| Compound | Space group | Case | Method | Calculated bandgap energy [eV] | expt. |
|---|---|---|---|---|---|
| ordered Cd₀.₅Zn₀.₅O | Pna2₁ | (100) facet, t_film = 5.9 Å | optPBE-vdW | 0.81 | - |
| Rb₂LiRhBr₆ | P3̄m1 | (101̄0) facet, t_film = 6.3 Å | HSE12s+SOC | 3.31 | - |
| Ba3As2O2Se6 | P-3m1 | - | HSE | 1.56 | - |
| Rb2OsO4 | I-42m | (101) surface, 5.1 Å film | HSE | 2.56 | - |
| NaLiC₂N₂ | Pmc2₁ | - | HSE | 7.45 | - |
| CaNiGa₂ | Cmcm | - | HSE | 0.00 | - |
| ordered NbMo₃.₅W₂.₅ | Pm | - | v2-sregTM | 0.00 | - |
| La₂YScO₆ | R3 | - | LAK | 4.62 | - |
| PdZn₃ | Pm3̄m | - | r2SCAN+rVV10 | 0.00 | - |
| silver orthotellurate (Ag₆TeO₆) | R3̄ | (112̄0) facet, t_film = 10.3 Å | SG4 | 0.27 | - |
| barium chromate (BaCrO₄) | I4₁/amd | (110) facet, t_film = 5.6 Å | HSE12 | 4.82 | bulk BaCrO4 (Pnma): optical gap = 2.63 eV (at an unstated temperature) |
| Zr₆PdSe₂ | - | film with its surfaces parallel to the (101̄0) planes, approximately 13 Å thick, indexed in the ordered unit cell, with Hf on the outermost Zr sites | HISS | 0.00 | - |
| Pd2Te | I4/mmm | (001) surface, 8.2 Å film | HSE | 0.00 | - |
| Ir₃Co₄ | R3m | (112̄0) facet, t_film = 5.2 Å | r²SCAN | 0.00 | - |
| Pb₃Sn₂STe₄ | R3m | - | HSE | 0.82 | - |
| K2TlVSe4 | I-42m | (100) surface, 7.8 Å film | HSE | 2.40 | - |
| PdCu₄ | C2/m | (010) facet, t_film = 7.3 Å | HSE | 0.00 | - |
| Co₂PtNi₂Al₅ | P4/mmm | (110) facet, t_film = 4.0 Å | GGA-PBEsol | 0.00 | - |
| KLi₂F₃ | I4/mmm | - | N12-SX | 9.32 | - |
| CaNiIn₄ | Cmcm | (110) facet, t_film = 4.2 Å | HISS | 0.00 | - |
| TiPtSi₂ | Pmn2₁ | (010) facet, t_film = 16.7 Å | HSE | 0.00 | - |
| PdAuBi₆ | R3̄ | (112̄0) facet, t_film = 10.5 Å | GGA-PBEsol | 0.00 | - |
| Sc₃Au₂CuZn₃ | P6̄2m | (101̄0) facet, t_film = 12.2 Å | r2SCAN+SOC | 0.00 | - |
| AgCd2AlS4 | I-42m | (100) surface, 14.3 Å film | r2SCAN+D3(BJ)-ATM | 1.62 | - |
| Rb2Cu2HfTe4 | C2/m | (110) surface, 11.9 Å film | HSEsol | 1.22 | - |
| Ac₄CoCl₅ | Immm | (100) facet, t_film = 6.0 Å | r2SCAN+rVV10 | 0.00 | - |
| Rb₂MgCl₂Br₂ | I4/mmm | (100) facet, t_film = 10.0 Å | HSE | 4.98 | - |
| LiMnF₄ | P2₁/c | - | GGA-PBEsol | 0.98 | - |
| LiYbCu₂P₂ | P3̄m1 | (101̄0) facet, t_film = 10.2 Å | HSE | 0.00 | - |
| Cs₂RuO₂Cl₄ | I4/mmm | (100) facet, t_film = 14.5 Å | HISS+SOC | 3.74 | - |
| KRuPb2O6 | P21/c | (010) surface, 12.5 Å film | PBEsol+DMFT | 0.00 | - |
| VWSn | I4/mmm | (110) facet, t_film = 4.5 Å | PBEsol+DMFT | 0.00 | - |